Simulation summary

When the (100) surface of HfO2 in P42/nmc (3.6 Å film) is calculated with PBEsol, the ionization potential (IP) is 6.2 eV.
We ran r2SCAN on orthorhombic perovskite BaO₃Pb and found that its volume is 16 A^3/atom. Experimentally, it has a volume of 15.44 Å³/atom (diffraction).